According to HSE06 hybrid DFT, BaPdInGa [#160] has a near-Fermi-level density of states (DOS, window half-width ≈ 0.2 eV) of 0.617 states/eV per atom and an average Fermi velocity of 5.019 10⁵ m/s.
According to DFT (PBEsol), LuAg2 [#139] has a ρ(300 K) of 7.4 micro-ohm cm.
At the DFT-LDA level, AlSiTe3 [#12] (biaxially strained by +1.5% in the (001) plane) shows an E(ε) − E(0) of 4.838 meV atom⁻¹ and an average of the two in-plane principal stresses (tension taken as positive) of 1.788 GPa.
According to r2SCAN+D3(BJ), TeSe2 [#166] (remark: without LO-TO splitting) has a highest Γ-point phonon frequency of 222 cm⁻¹.
According to PET-OMAD-S (machine-learned potential), Pt3In [#166] has an atomic volume of 15.9 A^3/atom. Measurements on Pt3In (Pm-3m) find a volume of 15.86 Å³/atom (diffraction).
According to MS1, HfTa2C3 [P-3m1] has a calculated energy gap of 0.00 eV.
According to PET-OMAD-S (machine-learned potential), CsVAs2 [#227] (remark: without LO-TO splitting) has a highest Γ-point phonon frequency of 377 cm⁻¹.
At the r2SCAN meta-GGA level, ordered Hf0.25Zr0.75S0.25Te1.75 [#156] shows a calculated energy gap of 0.00 eV.
At the RPA@r2SCAN level, Ca2IrH5 [I4mm] shows an enthalpy of formation of -0.62 eV atom⁻¹.
At the MACE-MPA-0 (machine-learned potential) level, Pd4Ni [#139] shows an elastic constant C44 of 87.61 GPa, a Hill-averaged Poisson ratio of 0.338, a longitudinal sound speed in the polycrystalline material of 4.580 km s⁻¹, a S-wave velocity of the polycrystalline material of 2.268 km s⁻¹ and a Debye temperature from elastic constants of 310.1 K.
According to DFT-LDA, ScI3 [#148] (biaxially strained by -1.5% in the (0001) plane) has an atomic volume of 34.0 A^3/atom.
At the DFT (PBEsol) level, tetragonal PdO (uniaxial strain ε = +2% along [001]) shows an E(ε) − E(0) of 2.514 meV atom⁻¹ and a uniaxial stress σ (positive in tension) of 3.433 GPa.
According to r2SCAN meta-GGA, Sc6SiGeC2 [Fm-3m] has an atomic volume of 17.3 A^3/atom.
At the DFT-LDA level, Mg2V2IBr7 [Cm] (remark: not the ground state) shows a maximum atom-resolved spin moment of 2.495 Bohr magnetons.
At the PET-OMAD-S (machine-learned potential) level, Cs2SCl6 [#225] shows an atomic volume of 29.2 A^3/atom.
According to DFT (PBEsol), Ta3Cr [#123] (biaxially strained by +2% in the (100) plane, cell otherwise fixed) has a near-Fermi-level density of states (DOS, window half-width ≈ 0.2 eV) of 1.278 states/eV per atom, an average Fermi velocity of 4.207 10⁵ m/s, an E(ε) − E(0) of 17.86 meV atom⁻¹ and an average of the two in-plane principal stresses (tension taken as positive) of 8.419 GPa.
According to r2SCAN meta-GGA, NbZn2Mg [#123] has a calculated density of 6.414 g cm⁻³, an average nearest-neighbor distance ⟨dNN⟩ of 2.803 Å, an a of 4.096 Å, a unit cell dimension c of 3.827 Å and a mean distance between the magnesium site and the 12 closest atoms of 2.834 Å.
At the r2SCAN meta-GGA level, YZr3Al8 [P3m1] shows an enthalpy of formation of -0.59 eV atom⁻¹.
According to HSE06 hybrid DFT, CuAgGa2Br8 [C2] has a calculated minimum direct energy gap of 3.454 eV.
At the AM05 level, InGa2Al3Sb6 [#25] shows a me* of 0.04 m0.
According to DFT (PBEsol), Hf2NbRh6Zn3 [#71] (-2.25% strain along [010], no Poisson relaxation) has a near-Fermi-level density of states (DOS, window half-width ≈ 0.4 eV) of 0.432 states/eV per atom, an E(ε) − E(0) of 6.119 meV atom⁻¹ and a uniaxial stress σ (positive in tension) of -6.229 GPa.
According to DFT (PBEsol), β-ThCl4 has an atomic volume of 26.8 A^3/atom. When it is measured, the volume is 26.98 Å³/atom (diffraction).
According to r2SCAN meta-GGA, Au2Ni2SnSb [#107] has a near-Fermi-level density of states (DOS, window half-width ≈ 0.2 eV) of 0.625 states/eV per atom.
At the HSE06 hybrid DFT level, ScZrRuCo [P4mm] (+2.4% biaxial strain in the (100) plane) shows an atomic volume of 16.7 A^3/atom.
At the rVV10 level, ordered Hf0.5Zr0.5Se0.5Te1.5 [#8] shows a near-Fermi-level density of states (DOS, window half-width ≈ 0.4 eV) of 0.255 states/eV per atom.
According to r2SCAN+rVV10, Sn3Ge3Se2Te4 [Cm] (at 6 GPa) (remark: without LO-TO splitting) has a highest Γ-point phonon frequency of 183 cm⁻¹.
At the PET-OMat-S+D3(BJ) (machine-learned potential) level, ScSbO4 [#65] (uniaxial strain ε = -0.8% along [010]) shows a κl,avg (300 K) of 30.07 W/m·K and a mean phonon thermal conductivity κph at room temperature, excluding phonon-isotope scattering of 30.24 W/m·K.
According to DFT (PBEsol), TaIrPtZn [I-4m2] has an elastic constant C13 of 203.7 GPa, an elastic constant C33 of 429.6 GPa, an elastic constant C44 of 102.0 GPa, a Hill-averaged Poisson ratio of 0.341, a longitudinal sound speed in the polycrystalline material of 4.675 km s⁻¹ and a S-wave velocity of the polycrystalline material of 2.299 km s⁻¹.
At the DFT-LDA level, MgCd2SeTe2 [#156] shows a bulk elastic modulus of 46 GPa.
According to DFT (PBEsol), Ba2CaSbBr2Cl [#123] has an enthalpy of formation of -1.85 eV atom⁻¹.
According to HSE06+BSE, Ca2MgO3 [#71] (under 1.5 GPa pressure) has a n at 589 nm including e–h interaction of 1.965.
At the DFT (PBEsol) level, AlGa4P4Sb [R3m] shows an elastic constant C44 of 37.70 GPa, a Hill-averaged Poisson ratio of 0.264, a Vickers hardness predicted by an empirical model of 6.315 GPa, a longitudinal sound speed in the polycrystalline material of 5.560 km s⁻¹, a S-wave velocity of the polycrystalline material of 3.150 km s⁻¹ and a Debye temperature from elastic constants of 373.7 K.